Simulation summary

Q: What does DFT-r2SCAN give for Mn5Fe2 in Cmmm?
A: The volume is 13.2 Å³/atom.

Task: estimate the DFT-r2SCAN result for In2CuAgS4 in R3m.
Answer: volume 19.7 Å³/atom

Task: estimate the DFT-PBEsol result for MoTiC2 in I4_1/amd.
Answer: volume 9.9 Å³/atom

Task: estimate the DFT-HSE06 result for Bi6O6TeBr4 in I4/mmm.
Answer: volume 22.3 Å³/atom

Q: What does r2SCAN+rVV10 give for SrGe2S2 in P-3m1?
A: The volume is 26.2 Å³/atom.

Q: What does r2SCAN+rVV10 give for ordered NiTe0.5S1.5 in P4_332?
A: The volume is 18.2 Å³/atom.

Task: estimate the r2SCAN+rVV10 result for SnSbSe in P3m1.
Answer: volume 28.8 Å³/atom

Q: What does r2SCAN+U give for SrBiFeTiO6 in R3?
A: The volume is 12.2 Å³/atom.

Task: estimate the DFT-r2SCAN result for ordered Mg0.5Cd0.5SiAsP in P1.
Answer: volume 22.2 Å³/atom

Q: What does r2SCANh give for TiGeWO6 in Cc?
A: The volume is 11.9 Å³/atom.

Task: estimate the DFT-r2SCAN result for Sc2Nb2N in P4/nmm.
Answer: volume 16.4 Å³/atom

Task: estimate the DFT-HSE06 result for Ag2Pd3Se4 in P21/c.
Answer: volume 19.5 Å³/atom

Task: estimate the DFT-HSE06 result for stannite Cu2ZnSiTe4 in I-42m.
Answer: volume 26.9 Å³/atom

Q: What does r2SCAN+rVV10 give for ordered CdIn3SnAs0.5P4.5 in P1?
A: The volume is 25.6 Å³/atom.

Task: estimate the DFT-r2SCAN result for TaMo in Pm-3m.
Answer: volume 16.6 Å³/atom

Task: estimate the DFT-r2SCAN result for Al2MgSi4C6 in P-3m1.
Answer: volume 10.7 Å³/atom

Q: What does r2SCAN+U give for Lu2MoO6 in P2/c?
A: The volume is 11.9 Å³/atom.

Task: estimate the DFT-PBEsol result for tetragonal pentamolybdenum trisilicide.
Answer: volume 14.2 Å³/atom
In the lab, it shows a volume of 14.17 Å³/atom (diffraction).

Q: What does DFT-r2SCAN give for Tc6VC in R-3?
A: The volume is 13.2 Å³/atom.

Task: estimate the DFT-r2SCAN result for V2NbSi in P4_2/mmc.
Answer: volume 14.2 Å³/atom

Task: estimate the DFT-r2SCAN result for Ti9Mg7N16 in P2/m.
Answer: volume 9.7 Å³/atom

Task: estimate the r2SCAN+U result for Ta2GaFeCdCu3O12 in P-1.
Answer: volume 10.5 Å³/atom

Q: What does r2SCANh give for AlGe2As in Pmn2_1?
A: The volume is 22.8 Å³/atom.

Q: What does r2SCANh give for Na2BiTi2NbO3F12 in Cc?
A: The volume is 14.5 Å³/atom.

Q: What does r2SCAN+rVV10 give for SnGa4Sb2Se in I-42m?
A: The volume is 27.5 Å³/atom.

Q: What does r2SCANh give for LaTlSe2 in R-3m?
A: The volume is 32.4 Å³/atom.

Q: What does r2SCAN+rVV10 give for InBa2NaTe3 in R3m?
A: The volume is 39.1 Å³/atom.

Q: What does DFT-r2SCAN give for Pt8Pd2As3Se5 in P1?
A: The volume is 18.6 Å³/atom.

Task: estimate the DFT-r2SCAN result for GaCaC3 in P6_3/mmc.
Answer: volume 13.9 Å³/atom

Q: What does DFT-r2SCAN give for SiC3 in F-43m?
A: The volume is 14.3 Å³/atom.

Task: estimate the DFT-r2SCAN result for Ga3Ir2 in P-3m1.
Answer: volume 15.7 Å³/atom

Task: estimate the DFT-r2SCAN result for ZrHfCaN3 in P-3m1.
Answer: volume 12.6 Å³/atom